Computed values

Q: What does GGA-PBEsol give for La4Cu3Ge in Pmm2 (+1.6% biaxial strain in the (001) plane)?
A: The longest La–neighbour distance in the first coordination sphere is 3.173 Å and the εzz (z normal to the (001) plane) is -2.631 %.

Q: What does GGA-PBEsol give for triclinic In₂SnTe₂S₃ in P1?
A: The bulk elastic modulus is 14 GPa.

Q: What does GGA-PBEsol give for tetragonal CsNaMg₂P₂ in P4mm (remark: doubtful)?
A: The εs is 12.9.

Q: What does GGA-PBEsol give for trigonal Sc₃N₂ in P3̄m1?
A: The bulk resistivity at room temperature is 16.2 μΩ-cm.

Task: estimate the HSE result for rhombohedral Pb₄SnTe₅ in R3̄m.
Answer: calculated bandgap 0.96 eV
Experimentally, Pb0.8Sn0.2Te (alloy, Fm-3m) has a band gap of 0.21 eV (300 K, p-type, near-surface region, from extrapolation of capacitance curve, electrolyte capacitance-voltage).

Task: estimate the HISS result for cubic rubidium hexafluorotantalate in Fm3̄m (+2% uniaxial strain along [001]).
Answer: calculated minimum direct energy gap 9.871 eV

Q: What does GGA-PBEsol give for monoclinic calcium metaniobate in C2/m?
A: The θD from the mean sound velocity is 470.3 K.

Task: estimate the GGA-PBEsol result for tetragonal Cu₂ZnCl₄ in I4̄2m.
Answer: εs 6.2

Task: estimate the HSE result for monoclinic LiCuIn₂Te₃Se in Cm.
Answer: calculated bandgap 1.12 eV

Task: estimate the SevenNet-l3i5 (machine-learned potential) result for orthorhombic Cd₂SeTe in Pmmn.
Answer: cell volume per atom 26.4 A^3/atom

Task: estimate the PET-OMat-S (machine-learned potential) result for tetragonal LiCdPTe₄ in I4̄ (-0.8% uniaxial strain along [110]).
Answer: lowest q = 0 optical phonon frequency ν_opt (minus sign if imaginary) 18.68 cm⁻¹

Q: What does HSE give for Cr3Al in Pm-3n (remark: without LO-TO splitting)?
A: The highest optical phonon frequency at Γ is 438 cm⁻¹.

Task: estimate the r2SCAN+D3(BJ)-ATM result for orthorhombic LaScO3 in Pnma.
Answer: calculated bandgap 4.51 eV
Experiment gives it a band gap of 6.0 eV (onset of optical conductivity).

Task: estimate the GGA-PBEsol result for tetragonal Ir₂RhPt in I4̄m2.
Answer: bulk elastic modulus 341 GPa

Q: What does DD-RSH-CAM give for rhombohedral K₄ZnSb₂ in R3̄m?
A: The calculated minimum direct energy gap is 2.011 eV.

Task: estimate the GGA-PBEsol result for monoclinic MgAu₂SnSSe₃ in Cm.
Answer: cell volume per atom 25.3 A^3/atom

Q: What does r²SCAN give for orthorhombic AlB₄P₄Sb in Imm2?
A: The bulk elastic modulus is 132 GPa.

Q: What does r²SCAN give for trigonal Al₂NP in P3m1 (-1% biaxial strain in the (0001) plane) (remark: without LO-TO splitting)?
A: The highest optical phonon frequency at Γ is 749 cm⁻¹.

Q: What does GGA-PBEsol give for trigonal In₂GaAlP₄ in P3m1?
A: The cell volume per atom is 22.8 A^3/atom.

Q: What does MACE-MPA-0+D3(BJ) (machine-learned potential) give for Ca2SiGe3O10 in P-1?
A: The Hill-averaged shear modulus GH is 66.07 GPa, the VRH Young's modulus is 170.3 GPa, the largest normal-mode wavenumber at the simulation cell's Brillouin-zone center is 846.5 cm⁻¹, the energy relative to the composition-weighted average of CaGe₂O₅ and CaSi₂O₅ in their C2/c forms is 25.59 meV/atom, the polycrystalline Poisson's ratio ν (Hill average) is 0.289 and the vL (polycrystal) is 7.011 km/s.

Q: What does HSE give for CaZnF5 in C2/c (on the lattice of SrZnF5)?
A: The mean density of states in a window of roughly ±0.4 eV centred on EF is 0.367 states/eV per atom.

Task: estimate the r²SCAN result for rhombohedral Sr₂Pd₃Ge in R3̄m (remark: without LO-TO splitting).
Answer: highest optical phonon frequency at Γ 190 cm⁻¹

Q: What does PET-MAD-S 1.6 (machine-learned potential) give for trigonal Zr₄Si₂CN in P3̄m1 (remark: without LO-TO splitting)?
A: The highest optical phonon frequency at Γ is 561 cm⁻¹.

Task: estimate the GGA-PBEsol result for monoclinic Sr₂Hf₃O₈ in C2/m.
Answer: lowest q = 0 optical phonon frequency ν_opt (minus sign if imaginary) 86.94 cm⁻¹, orientationally averaged electronic relative permittivity εr,∞ 3.829 and orientationally averaged refractive index in the long-wavelength limit 1.957